First-principles data

When AgInTe2 (space group I-42d) is calculated with LDA, the cell volume per atom is 32.0 Å^3/atom. In the lab, AgInTe2 (I-42d) shows a volume of 33.02 Å³/atom (diffraction).
When LiGaSe₂ (space group P-4m2) is calculated with PET-OMat-S (machine-learned potential), the cell volume per atom is 23.7 Å^3/atom. Experiment gives LiGaSe2 (Pna21) a volume of 22.98 Å³/atom (diffraction).
We ran CHGNet 0.3.0 (machine-learned potential) on cubic spinel CuRh₂O₄ and found that its cell volume per atom is 11.4 Å^3/atom. In experiments on CuRh2O4 (I41/amd), the volume is 10.76 Å³/atom (295 K, diffraction).
We ran PBEsol on Cs2SiF6 (space group Fm-3m) and found that its cell volume per atom is 19.2 Å^3/atom. In experiments on Cs2SiF6 (Fm-3m), the volume is 19.52 Å³/atom (diffraction).